GW (G0W0@PBE) gives InPS2Te2 (space group C2) (-3% biaxial strain in the (001) plane) a computed smallest direct gap of 0.911 eV. HSE06 predicts that manganese zirconium titanium oxide (Mn2ZrTiO6) (space group R3) has a computed smallest direct gap of 3.509 eV and a largest spin moment on one atom of 4.545 μB. PBEsol predicts that GeSi15 (space group Amm2) has a computed smallest direct gap of 0.562 eV. MS2 predicts that titanium orthosilicate (space group F-43m) has a computed smallest direct gap of 4.781 eV. HSE06@PBE gives magnesium cadmium zinc oxide (MgCdZn2O4) (space group Pm) (-0.8% (001) biaxial strain) a computed smallest direct gap of 2.255 eV. HSE06@PBE predicts that tetragonal zirconium dioxide (+1% [001] uniaxial strain) has a computed smallest direct gap of 6.225 eV. Measurements on ZrO2 (tetragonal, P42/nmc) find a smallest direct gap of 5.87 eV (film, nanostructure, 5 nm layers in Al2O3 nanolaminate, Al2O3 absorption subtracted, optical transmission and reflection). GW (G0W0@PBE) predicts that vanadium cobalt silicide (VCoSi) (space group F-43m) (+3% [001] uniaxial strain) has a computed smallest direct gap of 1.612 eV. HSE06@PBE predicts that h-boron nitride (space group P63/mmc) (+3.6% uniaxial deformation along [1-100], cell otherwise fixed) has a computed smallest direct gap of 4.657 eV. In experiments on BN (hexagonal (layered), P63/mmc), the smallest direct gap is 6.42 eV (film, 300 K, photocurrent excitation spectroscopy). HSE06@PBE gives Sn3SiC4 (space group P-43m) (+1% biaxial strain in the (001) plane, other dimensions held) a computed smallest direct gap of 2.360 eV. mBJ predicts that β-quartz silica has a computed smallest direct gap of 8.716 eV. Experimentally, SiO2 (P42/mnm) has an optical gap of 8.75 eV (single crystal, 290 K, optical absorption threshold). AM05 predicts that tantalum niobium oxide (TaNbO5) (space group C2/m) has a computed smallest direct gap of 1.669 eV. PBE0@PBE gives SnGeSi2O8 (space group Immm) (-2% [100] uniaxial strain) a computed smallest direct gap of 5.421 eV. PBE gives Mg3Zn4S2Se5 (space group R3m) (sheared by +2.25% between the [1-100] and [0001] axes) a computed smallest direct gap of 1.442 eV. PBE predicts that barium titanium tin oxide (Ba2TiSnO6) (space group Fm-3m) has a computed smallest direct gap of 2.385 eV. PBE predicts that alpha-silicon nitride (space group P31c) (+0.8% (10-10) biaxial strain) has a computed smallest direct gap of 4.745 eV. As measured, unstrained Si3N4 (P31c) has an optical gap of 5.6 eV (powder, diffuse reflectance edge). HSE06@PBE gives rock-salt magnesium sulfide a computed smallest direct gap of 4.738 eV.